{"formula": "SiB6", "sg": "Pm-3m", "experiment": "a = 4.13 Å (diffraction)", "xc": "hybrid DFT (HSE06)", "a [Å]": 4.114}
{"formula": "Rh2FeSn", "sg": "I4/mmm, tetragonal", "xc": "r2SCAN+D4", "Rh spin magnetic moment ms [μ_B]": 0.43, "Fe spin magnetic moment ms [μ_B]": 3.37}
{"formula": "B1 rubidium iodide", "experiment": "formation enthalpy = -330 kJ/mol (298 K, thermochemical table)", "xc": "HSEsol", "E_form [eV per atom]": -1.6}
{"formula": "rock-salt LaN", "sg": "Fm-3m", "experiment": "a = 5.27 Å (diffraction)", "xc": "r2SCAN+rVV10", "a [Å]": 5.290}